{"formula": "Sc3Fe8Al", "sg": "P3m1", "xc": "r2SCAN", "magnetisation μ_0M computed with the r²SCAN functional [T]": 0.00}
{"formula": "calcium tungstate", "sg": "P2/c", "xc": "HSE06", "theoretical bandgap energy [eV]": 4.97}
{"formula": "CuNi3O6", "sg": "P-1", "xc": "r2SCAN", "elastic shear modulus [GPa]": 48, "elastic modulus (E) [GPa]": 125}
{"formula": "V2Mn4Al3 (02-23)", "sg": "P-3m1", "xc": "r2SCAN", "surface energy σ [J m-2]": 1.87}
{"formula": "NdMnSi", "sg": "P4/nmm", "xc": "r2SCAN", "formation energy [eV atom⁻¹]": -0.61}
{"formula": "La3MoO6", "sg": "R-3", "xc": "r²SCAN+U", "theoretical minimum direct band gap [eV]": 2.96}
{"formula": "VFe", "sg": "Pm-3m", "xc": "r2SCAN", "elastic shear modulus [GPa]": 94, "elastic modulus (E) [GPa]": 221, "experiment": "shear modulus = 65.6 GPa (ultrasonic pulse-echo)"}
{"formula": "Ag2Au3 (121)", "sg": "P4/m", "xc": "r2SCAN", "electron work function [eV]": 4.85}
{"formula": "Y3Ni6In2", "sg": "Im-3m", "xc": "PBEsol+DMFT at 600 K with a fixed double counting, paramagnetic", "charge gap of the paramagnetic DMFT solution [eV]": 0.0, "DMFT mass enhancement": 1.18, "linear specific-heat coefficient γ (DMFT, per f.u.) [mJ/(mol K²)]": 23.9, "largest unscreened (instantaneous) local moment along one axis within DMFT [Bohr magnetons]": 1.00, "largest long-lived local moment of the paramagnet along a single axis from dynamical mean-field theory [Bohr magnetons]": 0.05}
{"formula": "Sr3Y4O9", "sg": "R3", "xc": "r²SCAN+rVV10", "theoretical bandgap energy [eV]": 3.92}
{"formula": "Zn4MnSe5", "sg": "Cm", "xc": "r2SCAN", "average volume per atom [Å³/atom]": 23.2}
{"formula": "Cu2Ga2Te3S", "sg": "C2", "xc": "r²SCAN+rVV10", "formation energy [eV atom⁻¹]": -0.39}
{"formula": "SrIn2O4", "sg": "Pnma", "xc": "r2SCAN", "volumetric mass density [g/cm³]": 6.81, "energy above the lowest-energy combination of other phases [meV atom⁻¹]": -65, "cohesive energy of the solid [eV atom⁻¹]": 4.79}
{"formula": "In2AsP", "sg": "P-4m2", "xc": "diffusion Monte Carlo on cohesion (with LDA's fixed nodes)", "DMC cohesive energy [eV atom⁻¹]": 3.16}
{"formula": "Ba4OF6", "sg": "P-42m", "xc": "HSE06", "theoretical bandgap energy [eV]": 3.82}
{"formula": "TlHgSbTe3", "sg": "Cmc21", "xc": "r²SCAN+rVV10", "average volume per atom [Å³/atom]": 32.1}
{"formula": "Ba5Cr5O14", "sg": "P-3m1", "case": "transition: Curie", "xc": "HSE06 fit to orders", "T_C^MFA (HSE06 total-energy mapping) [K]": 329, "Curie-Weiss temperature from HSE06 energy mapping [K]": -264, "magnon band width W_mag (HSE06 fit to spin configurations) [meV]": 83}
{"formula": "AgCd2GaSe4", "sg": "I-42m", "xc": "r²SCAN+rVV10", "elastic shear modulus [GPa]": 16, "elastic modulus (E) [GPa]": 43}
{"formula": "Cu2Al2Se3S", "sg": "C2", "xc": "r²SCANh", "formation energy [eV atom⁻¹]": -0.86}
{"formula": "NdZnAsO", "sg": "P4/nmm", "xc": "r²SCAN+rVV10", "remark": "4f moments left out", "total magnetic moment per atom [μB/atom]": 0.00}
{"formula": "Fe8Ir (301)", "sg": "I4/mmm", "xc": "r2SCAN", "electron work function [eV]": 4.89}
{"formula": "Mg2Ti5C3", "sg": "R-3m", "xc": "PBEsol", "total magnetic moment per atom [μB/atom]": 0.00}
{"formula": "BeSiP2 (211)", "sg": "I-42d", "xc": "r2SCAN", "surface energy σ [J m-2]": 1.28}
{"formula": "wurtz-stannite Cu2CdSiS4", "xc": "HSE06", "theoretical minimum direct band gap [eV]": 2.38, "experiment": "band gap = 2.45 eV (orthorhombic)"}
{"formula": "PbZrO4", "sg": "P2/c", "xc": "AFQMC on cohesion (with the RPA's size correction)", "AFQMC cohesive energy [eV atom⁻¹]": 5.81, "correlation share of E_coh [%]": 41}
{"formula": "Pt2ThO6", "sg": "P-31m", "case": "no spin", "xc": "r2SCAN", "elastic shear modulus [GPa]": 56.8, "elastic modulus (E) [GPa]": 155}
{"formula": "rock-salt calcium sulfide", "xc": "r2SCAN", "incompressibility [GPa]": 62, "experiment": "bulk modulus = 64 GPa (high-pressure equation of state)"}
{"formula": "La2SnSe", "sg": "R-3m", "xc": "r²SCAN+rVV10", "theoretical bandgap energy [eV]": 0.00}
{"formula": "Mg5Si2O8F2", "sg": "P21/c", "xc": "r²SCAN+rVV10", "volumetric mass density [g/cm³]": 3.24, "energy above the lowest-energy combination of other phases [meV atom⁻¹]": -3, "cohesive energy of the solid [eV atom⁻¹]": 5.81, "experiment": "density = 3.136 g/cm³ (chondrodite, 298 K, X-ray diffraction)"}
{"formula": "ThNi5P2", "sg": "Immm", "xc": "PBEsol", "total magnetic moment per atom [μB/atom]": 0.00}
{"formula": "Cr5Ga", "sg": "P-3m1", "xc": "r2SCAN", "total magnetic moment per atom [μB/atom]": 0.50}
{"formula": "KZrS2F", "sg": "P21/m", "xc": "r²SCAN+rVV10", "formation energy [eV atom⁻¹]": -2.39}